Computed values

Task: estimate the GGA-PBE result for Si3CO8 (space group C2).
Answer: aggregate shear-wave velocity V_S 4.474 km s⁻¹ and θ_D^el 626.5 K

Q: What does GGA-PBEsol give for Ti2LaKO6 (space group Fm-3m)?
A: The aggregate shear-wave velocity V_S is 4.654 km s⁻¹ and the θ_D^el is 677.2 K.

Task: estimate the GFN1-xTB (tight binding) result for β-GaN.
Answer: aggregate shear-wave velocity V_S 3.178 km s⁻¹ and θ_D^el 448.5 K
Experimentally, GaN (P63mc) has a transverse speed of sound of 4.44 km/s (from the single-crystal elastic constants). Experimentally, GaN (wurtzite, P63mc) has a Debye temperature of 600 K.

Task: estimate the RPBE result for Al3As2Sb (space group P3m1).
Answer: aggregate shear-wave velocity V_S 3.117 km s⁻¹ and θ_D^el 345.0 K